Computed values

Crystal  Symmetry  System  Method  Remark  Result  measured
GdPdAl  P-62m  -  r²SCAN  -  surface energy of the lowest termination of the easiest face 1.26 J/m²  -
Mg4NiRh  P6222  (10-10) surface, no spin  r2SCAN+rVV10  -  surface energy 1.38 J/m2  -
SmLiSe2  I4_1/amd  -  r2SCAN+rVV10  -  formation energy -1.93 eV/atom  -
fcc neodymium  -  spin polarization neglected  r²SCAN  -  density 6.74 g/cm³; states at Fermi level 1.299 per eV per atom  Nd (α-La type, P63/mmc): density 7.01 g/cm³ (298 K)
Sr16Si7O32N  P1  -  r2SCAN0  -  calculated band gap 4.63 eV  -
Hf3Sb  I-4  -  PBEsol  -  density 12.60 g/cm³; energy above competing phases -40 meV/atom; states at Fermi level 0.63 per eV per atom  density 12.37 g/cm³ (Fe3P type, X-ray density, X-ray powder diffraction)
Mn3Co3Ga2  R3m  -  r2SCAN, from the Fermi surface  -  mean plasma frequency 3.04 eV  -
Al3Ca3SbSi2O14  P321  Zn_i defect  r2SCAN, against HSE06's band edges  -  defect's donor level, below the conduction-band bottom 1.34 eV; defect's deepest level, from the nearer band edge 1.34 eV  -
SnAg2Te2S  Cmc2_1  -  r²SCAN  -  formation energy -0.19 eV/atom  -
ordered Mg0.5Cd0.5Se0.5S0.5  Pca2_1  -  r²SCAN  -  volume 25.6 Å³/atom  -
Cu5YSi3  Pnma  -  r²SCAN  -  density 6.49 g/cm³; energy above competing phases 57 meV/atom; cohesive energy 4.50 eV/atom; states at Fermi level 0.24 per eV per atom  -
Cd3PrP3  P6_3/mmc  -  r2SCAN+rVV10  -  density 5.69 g/cm³; energy above competing phases -22 meV/atom  -
Ag2Ba3S4  C2/m  -  r2SCAN+rVV10  -  shear modulus 24 GPa; Young's modulus 63 GPa  -
Zr35Ti36NiAl36  R-3m  -  r²SCAN  the magnetic order is undecided  magnetic moment 0.02 μB/atom  -
hexagonal GST-147  P-3m1  Al_i defect  r2SCAN+rVV10, against HSE06's band edges  -  defect's deepest level, from the nearer band edge 0.02 eV  -
BaMoSiO6  Fddd  (111) surface  r²SCAN  -  surface energy 0.56 J/m2  -
Hf7GeC16N32  C2  -  r2SCANh  -  calculated band gap with spin-orbit coupling 3.38 eV; density 3.72 g/cm³; energy above competing phases 67 meV/atom  -
DyCu3S3  R-3  neutral Cu vacancy, Cu-rich  r²SCAN  -  formation energy 0.11 eV  -
AlSO5H  C2/c  -  r²SCAN  -  shear modulus 59 GPa; Young's modulus 146 GPa  -
MoEr2O6  C2/c  -  HSE06  -  density 7.84 g/cm³; energy above competing phases -17 meV/atom  -
HoInS2  R-3m  -  HSE06  without spin-orbit coupling  complexity factor of the holes in HSE06 1.3; hole mass in HSE06, in the lightest direction 0.15 mₑ; hole mass in HSE06, in the heaviest direction 0.55 mₑ; least vertical distance from the holes' band to the next, near its edge, in HSE06 1.67 eV; assured complexity factor of the holes in HSE06 1.3; assured density-of-states mass of the holes in HSE06 0.35 mₑ  -
Ni2GeSi  P21/m  interstitial N  r²SCAN  -  volume that one added N atom takes up 10.1 Å³; change of the cell's net moment with one N atom added 0.00 μB  -
AgCu7  Fm-3m  -  r²SCAN  -  magnetic moment 0.00 μB/atom  -
Ir2CsO6  Fd-3m  -  r²SCAN  -  volume 14.4 Å³/atom  -
Zn2AcCa  Fm-3m  -  r²SCAN  -  formation energy -0.29 eV/atom  -
MoHfLi2O6  R3  -  r²SCAN  -  density 6.02 g/cm³; energy above competing phases 94 meV/atom; cohesive energy 5.89 eV/atom  -
AlGa3Zr3  Cmcm  (151) slab  r²SCAN  -  work function 4.10 eV  -
ZnV2O6  Pbcn  -  r2SCAN+rVV10  -  calculated band gap 2.44 eV  ZnV2O6 (C2/m): band gap 2.09 eV (powder, diffuse reflectance)
stannite InZn2CuS4  -  Cr_In defect  the study of a defect (r2SCAN, along one configuration coordinate)  -  width of the defect's emission band at half its height, at 300 K 0.32 eV; defect's Huang-Rhys factor 10.0  -
Rh2CaSi2  I4/mmm  -  r²SCAN  -  density 6.04 g/cm³; energy above competing phases -115 meV/atom; cohesive energy 5.51 eV/atom; states at Fermi level 0.28 per eV per atom  -
Sn4(CO3)Br6·H2O  P2_1/m  -  HSE06  -  calculated band gap 3.38 eV  -
AlZnSbTe  Pmm2  -  r2SCAN+rVV10  -  calculated band gap 1.05 eV  -